HSEsol run on BaBe2PAs (I4mm) finished: calculated smallest direct gap = 0.741 eV
PBE0-1/3 run on RbK3SeSO6 (P3m1) (remark: doubtful: it includes the strain energy of another functional's geometry) finished: ΔE_mix vs. P3m1 K4SeSO6 and P3m1 Rb4SeSO6 = 20.77 meV atom⁻¹
GGA-PBEsol run on Al3As2Sb (I-4m2), at 6 GPa finished: lowest optical phonon frequency at Γ (imaginary shown as negative) = 54.04 1/cm, orientation-averaged phonon thermal conductivity at 300 K = 21.39 W/(m·K), phonon thermal conductivity κ_ph in the plane normal to c at 300 K = 24.59 W/(m·K), orientation-averaged phonon thermal conductivity at 300 K for isotopically pure material = 21.56 W/(m·K)
r²SCAN run on scandium indium aluminum nitride (ScInAlN3) (P3m1), -2.25% uniaxial strain along [1-100] finished: lattice parameter along the a axis = 3.083 angstrom, lattice constant c = 7.671 angstrom, volumetric mass density = 5.928 g/cm3, average nearest-neighbour interatomic distance = 2.135 angstrom, minimum first-shell coordination distance d_min of Al = 2.057 angstrom, longest Al bond length in the first coordination shell = 2.150 angstrom
GGA-PBEsol run on Ni-In-Sn compound NiInSn (Ima2) (remark: doubtful: the cell and its end members may not have kept one structure) finished: ΔE_mix vs. I4/mcm NiIn2 and I4/mcm NiSn2 = -22.31 meV atom⁻¹
vdW-DF2 run on B19 WIr (Pmma), -0.75% biaxial strain in the (010) plane finished: lowest optical phonon frequency at Γ (imaginary shown as negative) = 82.82 1/cm
vdW-DF3-opt2 run on L12 VIr3 finished: atomic volume = 14 Å3/atom [experimental value: volume 13.85 Å³/atom (diffraction)]
GGA-PBEsol run on NbNiB (P-62m) (remark: without LO-TO splitting) finished: top zone-centre optical mode = 548 1/cm
GGA-PBEsol run on cesium cadmium antimonide (CsCdSb) (P63/mmc) finished: ΔH_f = -0.4 eV/atom
MACE-MPA-0 (machine-learned potential) run on AgInGeO4 (I-4) finished: bulk elastic modulus = 57 GPa
TASK run on Ca2ZrSnN4 (P2/m) finished: electron effective mass = 0.42 m0
r2SCAN+rVV10 run on PbSbTe3 (P21/m) finished: lowest optical phonon frequency at Γ (imaginary shown as negative) = 27.72 1/cm
r²SCAN run on cesium magnesium silver sulfide (CsMgAgS2) (Cmme), -3% biaxial strain in the (010) plane finished: lowest optical phonon frequency at Γ (imaginary shown as negative) = 30.85 1/cm
GGA-PBEsol run on Ti6SeO5 (P-62m), -1% biaxial strain in the (10-10) plane (remark: without LO-TO splitting) finished: top zone-centre optical mode = 507 1/cm
r²SCAN run on ordered NaInSe1.5Te0.5 (C2) finished: static ε_r = 8
PBEsol on HSE06 bands with spin–orbit coupling run on ordered Ga0.5Al0.5N (P4/mmm), at 3 GPa finished: μ_n (directional avg., T = 300 K) = 1059 cm2/V·s, electron mobility (⊥ c, 300 K) = 969.0 cm2/V·s, electron mobility μ_e in the c direction at 300 K = 1240 cm2/V·s [experimental value: Ga0.5Al0.5N (alloy, P63mc): electron mobility 33.6 cm²/(V s) (film, doped, 1.4e+18 carriers per cm³, 295 K, Hall mobility, van der Pauw Hall effect), electron mobility 74 cm²/(V s) (film, 4.4e+18 carriers per cm³, n-type, Si-In co-doped)]
rev-vdW-DF2 run on sodium thallium tantalum selenide (Na2TlTaSe4) (I-42m) finished: electron effective mass = 1.05 m0
HSE06+D3(BJ) run on As2OSe2 (C2/m) finished: electron effective mass = 0.59 m0
r²SCAN run on FrTl2NbSeS3 (Cm) finished: atomic volume = 34 Å3/atom
AM05 run on A15 V3Au (Pm-3n), +1.6% biaxial strain in the (110) plane finished: D(E) averaged from about 0.2 eV below to about 0.2 eV above E_F = 1.787 states/eV per atom
PBEsol0 run on ZnBiI (Cmcm), -0.8% uniaxial strain along [001] (remark: doubtful) finished: calculated smallest direct gap = 1.153 eV
RPA@PBEsol run on Ni-Rh-Al compound Ni2RhAl (P4/mmm) (remark: doubtful: it includes the strain energy of another functional's geometry) finished: ΔH_f = -0.4 eV/atom
GGA-PBEsol run on tantalum niobium silicide (Ta2NbSi6) (C222) finished: bulk elastic modulus = 194 GPa
optB86b-vdW run on TiNi2 (Fd-3m), +1.6% uniaxial strain along [001] finished: D(E) averaged from about 0.2 eV below to about 0.2 eV above E_F = 1.421 states/eV per atom, elastic strain energy = 1.865 meV atom⁻¹, stress along the uniaxial loading direction (positive for tension) = 3.015 GPa